Computed values

Mg4MnO5 (C2/m), (201) surface, ending in half a plane of O over Mg and O by r2SCAN+U => unoccupied surface-state depth (E_c − E_ss) 1.22 eV, directionally averaged tensile surface stress 1.9 N/m
chalcopyrite ZnSiN2(101) surface, terminated by a half-occupied layer of N, with Zn beneath by r²SCAN => surface relaxation Δz of the outer N atoms (relative to the slab center, outward positive) -0.03 Å
wurtzite AlN (P63mc), Mg on Al's site next to Si on Al's site by PBE0 => complex binding energy for (Mg_Al-Si_Al)⁺ formed from Mg_Al⁰ + Si_Al⁺ (positive means attraction) 0.21 eV, complex binding energy for (Mg_Al-Si_Al)⁰ formed from Mg_Al⁻ + Si_Al⁺ (positive means attraction) 0.67 eV
CuAl0.9Sc0.1O2 (R-3m), random solid solution by HSE06 => theoretical band gap E_g 3.52 eV
K-phase YSiO2N (C2/c), Eu atom occupying an Y lattice site (Eu_Y), 4a (0, 0, 0) by r2SCAN with HSE06 band edges (remark: By its imaginary polar vibration the perfect crystal would distort at 0 K, and these numbers are for the undistorted form) => zero-phonon line energy E_ZPL for capture of a hole by the defect with charge -1 3.36 eV, relaxation energy for hole capture in charge state -1 0.86 eV, mean phonon energy ħω for hole capture at q = -1 70 meV, S (Huang–Rhys, lower bound) for h⁺ capture at q = -1 12.2, classical activation energy for non-radiative capture of a hole by the defect with charge -1 1.82 eV, vertical emission energy for radiative hole capture by the -1 state 2.50 eV
orthorhombic Ta3B4(001) surface (Immm), Ta-terminated, with B beneath by r²SCAN => surface energy per unit area 3.74 J m⁻²
Ti3Se2 (I4/mmm) by r2SCAN+rVV10 => single-layer strain on separation from the parent crystal 0.0 %, interlayer d-spacing of the bulk 8.24 Å, min. interlayer contact length 3.79 Å
c-Si, Au substitutional (Au_Si) by r²SCAN (remark: at or just beyond a band edge in HSE06) => (2+/+) double donor level above the valence band -0.15 eV, (-/2-) double acceptor level above the valence band 0.94 eV
orthorhombic SiSe2 (Ibam), B atom occupying a Si lattice site (B_Si), at the defect's most favorable μ limit by r2SCAN+rVV10 with HSE06 band edges => formation energy with the Fermi level at midgap 0.62 eV
tetragonal Fe3S(100) surface (I-4), Fe-terminated, with S and Fe beneath by r²SCAN => surface energy per unit area 0.88 J m⁻²
Ca2SiS4 (Pnma), V on Ca's site, site 4c at 0.23 0.25 0.48, in the growth that favours it most by r2SCAN with HSE06 band edges => formation energy at the VBM for charge state +3 -0.37 eV, formation energy at the VBM for charge state +2 -0.84 eV, formation energy at the VBM for charge state +1 -0.56 eV, formation energy at the VBM for charge state 0 0.77 eV, formation energy at the VBM for charge state -1 4.90 eV
SiC, V migration by the interstitial mechanism, 3C, charge 0, unpaired electrons: 5 by RPA+ on r2SCAN's orbitals (remark: In r2SCAN, at the highest saddle, a mostly filled level lies 0.13 eV above the host's conduction edge, so with that method's gap the defect may not hold this charge there; If the spin changes on the way, to 3 unpaired electrons, the barrier in r2SCAN could be as low as 2.88 eV; If the spin changes on the way, to 3 unpaired electrons, the barrier in HSE06 could be as low as 2.90 eV; If the spin changes on the way, to 1 unpaired electrons, the barrier in r2SCAN in the smaller cell could be as low as 3.09 eV; this method missed its lab check) => barrier to long-range migration in 3D 3.76 eV
monoclinic La3Co2Zn2(001) surface (C2/m), La-terminated, with Zn beneath by r²SCAN => surface energy per unit area 0.73 J m⁻²
rhombohedral Mg3TeO6 (R3), Al atom occupying a Mg lattice site (Al_Mg), Wyckoff position 3a at (0, 0, 0), chemical potentials most favourable to the defect by r2SCAN with HSE06 band edges (remark: further charges may be stable) => formation energy with the Fermi level at midgap 0.01 eV
orthorhombic KSc2F7 (Cmmm), Ba atom occupying a K lattice site (Ba_K) by r2SCAN with HSE06 band edges (remark: further charges may be stable; Its formation energy is below zero at every Fermi level, so either the crystal takes up this defect in bulk, or a competing phase that would limit it isn't listed) => (+/0) donor level above the valence band 6.70 eV, (+/0) donor level below the conduction band 1.64 eV
LaIr2B2C (I4/mmm), (112) surface, ending in B over LaIr2C by r²SCAN => surface energy per unit area 1.58 J m⁻²
rhombohedral Ca2LaNbO6 (R3), La antisite on the Nb site (La_Nb) by r2SCAN with HSE06 band edges (remark: further charges may be stable) => (-/2-) double acceptor level above the valence band 1.39 eV, (-/2-) double acceptor level below the conduction band 3.94 eV
NaGaO2 (Pna21), Na on Ga's site by r2SCAN with HSE06 band edges => (-/2-) double acceptor level above the valence band 3.44 eV, (-/2-) double acceptor level below the conduction band 1.22 eV
Gd1.5Ho0.5Ti2O7 (Fd-3m), random alloy by r²SCAN (remark: The cell didn't keep the structure that is given, since the atoms of one kind of site moved 0.09 Å together, so its values are those of a distorted form) => alloy formation energy relative to the end members 0.4 meV atom⁻¹, alloy interaction parameter 0.010 eV per shared site, net m_s (excl. Ho 4f) 0.00 μ_B/atom, theoretical density 6.68 g/cm³, volume in excess of the Vegard's law prediction 0.1 %
tetragonal Cu2MgTiS4 (I-42m), Ti antisite on the Mg site (Ti_Mg) by r2SCAN with HSE06 band edges => ZPL energy for electron capture by the +2 charge state 1.21 eV, d_FC (electron capture, initial charge state +2) 0.11 eV, avg. phonon energy (e⁻ capture at q = +2) 42 meV, lower bound on the Huang–Rhys factor S for electron capture in charge state +2 2.7, classical barrier for nonradiative electron capture in the +2 charge state 2.69 eV, E_em (radiative e⁻ capture, initial charge +2) 1.10 eV
Mo0.25Ta0.75Se2 (P6_3/mmc), random solid solution by r2SCAN+rVV10 => average sphere-integrated spin moment magnitude per Mo atom 0.20 μB, average sphere-integrated spin moment magnitude per Ta atom 0.12 μB
rhombohedral ordered LiTa0.5Nb0.5O3(10-10) surface (R3), terminated by 2 O, with Li2TaNbO2 beneath, from the bulk band edges by r²SCAN => ionization potential 7.49 eV
La2(SeO3)3 (Pnma), N on O's site, site 8d at 0.07 0.04 0.85 by r2SCAN with HSE06 band edges (remark: further charges may be stable) => no. of unpaired electrons for defect charge +3 0.00, no. of unpaired electrons for defect charge +2 1, no. of unpaired electrons for defect charge +1 0.00, no. of unpaired electrons for defect charge -1 0.00
rhombohedral Bi2Te3 (R-3m) by r2SCAN+rVV10 => volume per atom 35.1 Å³/atom; vs lab value: volume = 33.95 Å³/atom (diffraction)